DFT results

CsCuHg2Se3 (space group P42/mmc) was studied in HSE06, where its volume equals 29.3 Å³ per atom.

Within r²SCAN+U, WOCl2 (space group C2/c) is found to have a volume of 24.4 Å³ per atom.

AgFeS2 (space group Pmc21) was studied in r²SCAN+rVV10, where its volume equals 20.4 Å³ per atom. Experiment gives AgFeS2 (I-42d) a volume of 20.04 Å³/atom (diffraction).

Within r²SCAN, Tm2NiGe6 (space group Amm2) is found to have a volume of 18.6 Å³ per atom.

hexagonal La2O2S was studied in r²SCAN, where its volume equals 19.9 Å³ per atom. In experiments on it, the volume is 19.70 Å³/atom (diffraction).

cubic perovskite BaZrO3 was studied in r²SCAN+rVV10, where its volume equals 14.8 Å³ per atom. When it is measured, the volume is 14.73 Å³/atom (diffraction).

Within r²SCAN+rVV10, PON (space group P1) is found to have a volume of 14.9 Å³ per atom.

Within GGA-PBE, CaSc2Te4 (space group R-3m) is found to have a volume of 32.0 Å³ per atom.

Within r²SCAN+rVV10, Zr2OSe3 (space group P-3m1) is found to have a volume of 21.9 Å³ per atom.

Within r²SCAN+rVV10, Sb3O2ClF4 (space group P-1) is found to have a volume of 18.3 Å³ per atom.

Within r²SCAN, CaIrO3-type Al2O3 (space group Cmcm) is found to have a volume of 8.2 Å³ per atom. When Al2O3 (R-3c) is measured, the volume is 8.50 Å³/atom (diffraction).

MoGaSb (space group P4/nmm) was studied in r²SCAN, where its volume equals 17.8 Å³ per atom.

Y2PtSi2 (space group P63/mmc) was studied in r²SCAN, where its volume equals 21.2 Å³ per atom.

FeCrO4 (space group I41md) was studied in PBE+U, where its volume equals 10.0 Å³ per atom.

Rb2TlLuBr6 (space group Fm-3m) was studied in r²SCAN+rVV10, where its volume equals 39.4 Å³ per atom.

La2NiH6 (space group P21/m) was studied in r²SCAN, where its volume equals 12.6 Å³ per atom.